Simulation summary

double perovskite MgBa₂TeO₆; HSE06@PBE; theoretical smallest direct gap: 3.469 eV
GeSiC₂ in P3m1, No. 156; HSE06@PBE; theoretical smallest direct gap: 4.139 eV
BCT-zinc oxide; HSE06@PBE; theoretical smallest direct gap: 2.536 eV; vs lab value: ZnO (hexagonal, P63mc): band gap 3.3 eV
Si2CO6 in C2, -1.2% uniaxial strain along [010]; DFT-r2SCAN; theoretical smallest direct gap: 7.312 eV
Na3SbSeS3 in R3m, -0.75% biaxial strain in the (0001) plane; DFT-PBE; theoretical smallest direct gap: 1.652 eV
Mg₄AlNbO₈ in I4̄, No. 82, +3.38% shear strain between [001] and [100]; HSE06@PBE; theoretical smallest direct gap: 5.149 eV
BYNO (Ba₂YNbO₆) in Fm3̄m, No. 225, +1.8% shear strain between [110] and [001]; DFT-PBEsol; theoretical smallest direct gap: 2.991 eV; vs lab value: unstrained Ba2YNbO6 (Fm-3m): band gap 3.8 eV (powder, diffuse reflectance)
Ga₃PAs₂ in P3m1, No. 156, +1.5% biaxial strain in the (0001) plane, other dimensions held; r²SCAN+D3(BJ); theoretical smallest direct gap: 0.822 eV
Cd₅S₃Se₂ in R3m, No. 160; HSEsol; theoretical smallest direct gap: 1.584 eV
Pb3CdSSe3 in R3m, +1% biaxial strain in the (0001) plane; DFT-HSE06; theoretical smallest direct gap: 0.884 eV
GaAlAsSb in R3m, No. 160; DFT-PBEsol; theoretical smallest direct gap: 0.414 eV
HfSn₂GeO₈ in Pmmm, No. 47, -1.6% biaxial strain in the (100) plane; PBE0@PBE; theoretical smallest direct gap: 3.919 eV
cubic magnesium germanide, at 1.5 GPa; DFT-r2SCAN; theoretical smallest direct gap: 1.849 eV; vs lab value: Mg2Ge (fluorite, Fm-3m) at ambient pressure: smallest direct gap 1.6 eV (Γ15 to Γ1 transition, from optical spectra)
RbKCa₂F₆ in Fm3̄m, No. 225, +3% uniaxial strain along [001]; WC; theoretical smallest direct gap: 6.398 eV
PtS in P42/mmc; DFT-r2SCAN; theoretical smallest direct gap: 0.836 eV; vs lab value: optical gap 0.8 eV (298 K)
W₂SSe₃ in Pmn2₁, No. 31, +3.6% shear strain between [100] and [010]; HSE06@PBE; theoretical smallest direct gap: 1.668 eV
SrAl₂HfO₆ in P4/mmm, No. 123; DFT (LDA); theoretical smallest direct gap: 2.673 eV
HfZrTi₂O₈ in Pm, No. 6; DFT-PBE; theoretical smallest direct gap: 2.849 eV
GeSiO₄ in Cmmm, No. 65; DFT-PBE; theoretical smallest direct gap: 3.098 eV
Ge₂SSe, nanosheet; DFT-HSE06; theoretical smallest direct gap: 1.446 eV
1T-HfS2 in P-3m1, +1% uniaxial strain along [1-100]; GW (G0W0@PBEsol); theoretical smallest direct gap: 2.722 eV
AlBAs2 in Amm2; r²SCAN+rVV10; theoretical smallest direct gap: 0.986 eV
Pb2SnO4 in P42/mbc, +1.2% biaxial strain in the (100) plane; PBEsol0; theoretical smallest direct gap: 3.819 eV
AuSbO₂ in P3m1, No. 156; PBE0; theoretical smallest direct gap: 2.990 eV
disilicon dinitride oxide (Si₂N₂O) in Cmc2₁, No. 36, +3% biaxial strain in the (010) plane, other dimensions held; DFT-r2SCAN; theoretical smallest direct gap: 4.827 eV
InSbSe2Te in R3m, on the lattice of BiSbSe2Te; GW (G0W0@PBE); theoretical smallest direct gap: 1.167 eV
HgZnS₂ in P3m1, No. 156, -2.4% biaxial strain in the (0001) plane; HSE06@PBE; theoretical smallest direct gap: 1.388 eV
TaNbO₅ in C2/m, No. 12, at 1.5 GPa; HSE06@PBE; theoretical smallest direct gap: 3.740 eV
InGa₂Al₂As₅ in I4̄m2, No. 119, +3% biaxial strain in the (001) plane; HSE06+D3(BJ); theoretical smallest direct gap: 1.119 eV
Sr₂ZrTiO₆ in P4/mmm, No. 123; LDA+U; theoretical smallest direct gap: 2.704 eV
Li₂RhGaO₄ in P3̄m1, No. 164; SCAN; theoretical smallest direct gap: 1.364 eV
HfZr₃O₈ in P4̄m2, No. 115; GW (G0W0@PBEsol); theoretical smallest direct gap: 5.819 eV